Computed values

* cubic BaZrO3: B3LYP calculated smallest direct gap 5.30 eV; vs observed: smallest direct gap 4.89 eV (cubic perovskite, UV-visible transmittance)
* aragonite-type PbCO3: DFT-HSE06 calculated smallest direct gap 4.90 eV; vs observed: band gap 4.4 eV
* Cs2Ba3(P2O7)2 (No. 19): DFT-r2SCAN calculated smallest direct gap 5.53 eV
* CsCdAuS2 (cesium cadmium gold sulfide) (No. 67), on the r2SCAN+rVV10 structure: mTASK calculated smallest direct gap 4.03 eV
* ZnSe (zinc selenide): BEEF-vdW calculated smallest direct gap 1.10 eV; vs observed: band gap 2.67 eV (300 K, direct)
* RbPb2Br5 (rubidium lead bromide) (No. 140), on the r2SCAN+rVV10 structure: G0W0@PBE calculated smallest direct gap 4.66 eV; vs observed: optical gap 3.47 eV (polarized optical absorption edge)
* Rb5Li6B11O22 (C2): PBE0 calculated smallest direct gap 6.94 eV
* matlockite-type LaOCl: DFT-HSE06 calculated smallest direct gap 5.76 eV